Computed values

At the MACE-MPA-0 (machine-learned potential) level, CrSrSi2 (I4/mmm) (pressurized to 4 GPa) shows a volume of 19.4 Å³ per atom.
According to GGA-PBE, NbTaO5 (C2/m) (uniaxial [010] strain of +1%) has a volume of 14.2 Å³ per atom.
According to r²SCAN, ZnCdMgO3 (P3m1) (biaxially strained by +1% in the (0001) plane, cell otherwise fixed) has a calculated smallest direct gap of 0.484 eV.
At the revPBE level, PtCo (Pm-3m) (pressurized to 6 GPa) shows a volume of 13.6 Å³ per atom. As measured, PtCo (P4/mmm) at ambient pressure has a volume of 13.34 Å³/atom (diffraction).
According to WC, Mg3O2S (P-3m1) has a lowest optical phonon at the zone centre (negative if imaginary) of 177.6 cm⁻¹.
According to PBE+D3(BJ), ordered GaTe0.5Se0.25S0.25 (P3m1) has a mean electron effective mass of 0.14 electron masses.
At the GGA-PBEsol level, Ni4SiGe3 (Pmn21) (-1.5% uniaxial strain along [001]) (remark: doubtful) shows an energy relative to the unstrained cell of 1.040 meV/atom.
According to GGA-PBE, InTiN2 (C2/m) has a density of states within about 0.2 eV of the Fermi level of 0.419 states/eV per atom.
At the LDA level, ScYO3 (R-3) shows a formation energy of -3.91 eV per atom.
At the WC level, Ni2PdCo (I4/mmm) shows a density of states within about 0.2 eV of the Fermi level of 1.333 states/eV per atom, a mean Fermi velocity of 2.534 10⁵ m/s, a spin polarisation near the Fermi level of -75.31 % and a largest spin moment on one atom of 1.898 μB.
According to MS2, Mo5WNb (Fmm2) has a density of states within about 0.2 eV of the Fermi level of 0.502 states/eV per atom.
According to LDA (VWN), perovskite CdCsF3 has a calculated band gap of 2.95 eV.
According to PET-OMat-S+D3(BJ) (machine-learned potential), ordered Sc0.75In0.25N (P-43m) ((111)-plane biaxial strain: +1%) has a volume of 14.8 Å³ per atom.
At the GGA-PBE level, NbHfN2 (P-6m2) ((0001)-plane biaxial strain: +0.5%) shows a volume of 11.3 Å³ per atom.
According to HSE06@PBE, ordered Cd0.75Zn0.25Se (P3m1) ((0001)-plane biaxial strain: -1.5%) has a calculated smallest direct gap of 1.467 eV.
At the r²SCAN level, Sn2SiGeO8 (P1) (+1.6% biaxial strain in the (010) plane) shows an energy relative to the unstrained cell of 1.398 meV/atom and a mean in-plane stress, positive in tension of 0.801 GPa.
At the MACE-MPA-0 (machine-learned potential) level, Ti3C2Ge MAX phase ((0001)-plane biaxial strain: +0.75%) shows an energy relative to the unstrained cell of 1.837 meV/atom and a mean in-plane stress, positive in tension of 3.123 GPa.
According to rSCAN, Ca3WO6 (R-3) has a mean electron effective mass of 1.68 electron masses.
According to GGA-PBEsol, wurtzite CdTe (P63mc) (+1.6% biaxial strain in the (0001) plane) has a lattice constant a of 4.642 Å, a lattice constant c of 7.402 Å, a density of 5.771 g/cm³, a mean distance to the nearest neighbour of 2.813 Å, a shortest distance from Cd to its first shell of neighbours of 2.813 Å and a longest distance from Cd to its first shell of neighbours of 2.823 Å. When unstrained CdTe (wurtzite, P63mc) is measured, a = 4.58, c = 7.5 Å and the density is 5.9 g/cm³ (300 K).
At the GGA-PBE level, SiSb (Fm-3m) shows a volume of 22.5 Å³ per atom.
At the GGA-PBEsol level, Ni2Pd (C2/c) shows a net magnetic moment of 0.56 μB per atom.
According to GGA-PBEsol, YRbOTe (Pmm2) ((001)-plane biaxial strain: -1.5%) (remark: without LO-TO splitting) has a highest zone-center phonon frequency of 408 cm⁻¹.
At the HSE06@PBE level, ordered In0.5Al0.25Ga0.25S0.25Se0.75 (P3m1) shows a calculated smallest direct gap of 1.322 eV.
At the LDA level, In2BrI (Cm) (remark: doubtful) shows a hole mass (harmonic mean over directions) of 0.192 m_e.
At the rev-vdW-DF2 level, MgGeO2 (C2/m) (pressurized to 10 GPa) shows a hole mass (harmonic mean over directions) of 0.613 m_e.
According to GGA-PBEsol, Sr2ZrTiO6 (P4mm) (at 6 GPa) (remark: doubtful) has a hole mass (harmonic mean over directions) of 1.260 m_e.
According to revTPSS, Sn4Cu3Au (C2/m) has a density of states within about 0.2 eV of the Fermi level of 0.314 states/eV per atom.
At the revPBE level, CoPd (R-3m) (remark: not the ground state) shows a net magnetic moment of 0.00 μB per atom. Experimentally, CoPd (alloy, Fm-3m) has a saturation moment per atom of 1.165 μB (magnetic induction).
According to GFN1-xTB (tight binding), Ga2InP3 (Cc) has a volume of 23.4 Å³ per atom.
According to GGA-PBEsol, RuTa4N5 (P-6m2) has a density of states within about 0.2 eV of the Fermi level of 0.396 states/eV per atom.
According to MACE-MPA-0 (machine-learned potential), ordered Mg0.125Cd0.375Zn0.5O (P3m1) ((0001)-plane biaxial strain: +2%) has a volume of 14.3 Å³ per atom.
According to WC, NiS (Fm-3m) (biaxially strained by +1% in the (001) plane, cell otherwise fixed) has a density of states at the Fermi level of 0.668 states/eV per atom and a mean Fermi velocity of 6.823 10⁵ m/s.